First-principles data

At the TASK level, KVWBr6 (potassium vanadium tungsten bromide) (#146) shows a calculated excess of the least direct gap over the band gap in TASK of 0.00 eV.

At the HSE06 level, LiBC2O6 (I-42d) shows a net moment of 0.0 μB per atom.

At the r2SCAN level, Sr2CaTeO6 (#225) shows a volume of 14 Å³ per atom. Experiment gives Sr2CaTeO6 (P21/c) a volume of 13.91 Å³/atom (diffraction).

At the r2SCAN level, Cs2NaTaS4 (cesium sodium tantalum sulfide) (#15) shows a density of 3.43 g/cm³, an energy above competing phases of 22 meV/atom and a cohesive energy of 4.24 eV/atom.